Calculated properties

Calculations on baddeleyite-type TiO2 (No. 14) with r2SCAN+D3(BJ)-ATM yield a volume of 9.6 Å³/atom. Experimentally, TiO2 (P21/c) has a volume of 8.68 Å³/atom (diffraction). With LDA, we obtain for Sr2ZrPbO6 (No. 123) a lowest optical phonon at the zone centre (negative if imaginary) of -186.6 cm⁻¹. With PBE, we obtain for GeSi3O8 (No. 12) (ε_biax = +3% in the (100) plane) a calculated band gap of 2.97 eV. With PBEsol, we obtain for rock-salt SnTe (Fm-3m) (at 6 GPa) a lattice constant a of 6.078 Å, a density of 7.288 g/cm³, a mean distance to the nearest neighbour of 3.039 Å, a shortest distance from Sn to its first shell of neighbours of 3.039 Å, a longest distance from Sn to its first shell of neighbours of 3.039 Å and a change in volume of -9.641 %. Experiment gives SnTe (Fm-3m) at ambient pressure a = 6.313 Å (300 K) and a density of 6.45 g/cm³ (298 K). Calculations on 1T-ZrSe2 (P-3m1) with LDA yield a shear modulus (Hill average) of 25.51 GPa, a Young's modulus (Hill average) of 61.77 GPa and a Poisson's ratio (Hill average) of 0.211. With r2SCAN, we obtain for Ca3Ir2CrO9 (No. 63) a net magnetic moment of 0.13 μB/atom. Calculations on pyrochlore AgTaO3 with r2SCAN+D3(BJ) yield a hole mass (harmonic mean over directions) of 1.135 m_e. With MACE-MPA-0 (machine-learned potential), we obtain for PbCd4Se5 (No. 44) a volume of 32.2 Å³/atom.